Calculated properties

Calculations on Ti$_{5}$Al$_{2}$C$_{3}$ MAX phase ((0001) plane strained biaxially by +3%) with LDA yield a lattice parameter along the a axis of 3.114 Å, a unit cell dimension c of 47.05 Å, a calculated density of 4.153 g/cc, an average nearest-neighbor distance of 2.251 Å, a shortest bond length from C to its first coordination sphere of 2.070 Å and a maximum first-shell C–neighbour separation r$_{max}$ of 2.195 Å. When unstrained Ti5Al2C3 (R-3m) is measured, a = 3.064, c = 48.23 Å (powder, X-ray diffraction). With PBE, we obtain for SrSnHfTiO$_{6}$ in #216 a lattice parameter along the a axis of 8.081 Å, a calculated density of 6.653 g/cc and an average nearest-neighbor distance of 2.156 Å. Calculations on Cu2InGaO4 in P-3m1 with PBE yield a lattice parameter along the a axis of 3.189 Å, a unit cell dimension c of 11.68 Å, a calculated density of 6.064 g/cc and an average nearest-neighbor distance of 1.927 Å. With PBEsol, we obtain for Au4NF in P-43m (remark: doubtful) a lattice parameter along the a axis of 4.810 Å, an average nearest-neighbor distance of 2.017 Å and a shortest bond length from Au to its first coordination sphere of 1.984 Å. With PBE, we obtain for KGdIr$_{2}$S$_{6}$ in #123 (at 1 GPa) a lattice parameter along the a axis of 4.596 Å, a unit cell dimension c of 9.596 Å, a calculated density of 6.333 g/cc, an average nearest-neighbor distance of 2.507 Å, a shortest bond length from Gd to its first coordination sphere of 2.963 Å and a maximum first-shell Gd–neighbour separation r$_{max}$ of 3.250 Å. Calculations on Si$_{2}$CGe in #6 ((001) plane strained biaxially by -1.5%) with PBEsol yield a lattice parameter along the a axis of 6.118 Å, a b-axis lattice constant of 3.352 Å, a unit cell dimension c of 8.508 Å, a calculated density of 4.021 g/cc, an average nearest-neighbor distance of 2.016 Å and a shortest bond length from C to its first coordination sphere of 1.884 Å. Calculations on Ni$_{8}$CO in #123 (nonmagnetic calculation) with PBEsol yield a lattice parameter along the a axis of 3.698 Å, a unit cell dimension c of 7.371 Å, a calculated density of 8.195 g/cc and an average nearest-neighbor distance of 1.977 Å. Calculations on W$_{2}$MoReTe$_{8}$ in #6 with PBE+D3(BJ) yield a lattice parameter along the a axis of 6.277 Å, a b-axis lattice constant of 3.441 Å, a unit cell dimension c of 13.59 Å, a calculated density of 9.478 g/cc, an average nearest-neighbor distance of 2.714 Å and a cell angle beta (conventional cell) of 94.47 degrees.